According to DFT-r2SCAN, InGaZnO4 (space group R3m) (at 10 GPa) has a lowest optical phonon at the zone centre (negative if imaginary) of 87.89 cm⁻¹, a mean lattice thermal conductivity at 300 K of 26.56 W/(m K), a lattice thermal conductivity across the c axis at 300 K of 31.21 W/(m K), a lattice thermal conductivity along the c axis at 300 K of 17.26 W/(m K) and a mean lattice thermal conductivity at 300 K with a single isotope of each element of 27.34 W/(m K).
According to DFT-PBEsol, fcc Cu has a volume of 11.3 Å³/atom. As measured, it has a volume of 11.81 Å³/atom (diffraction).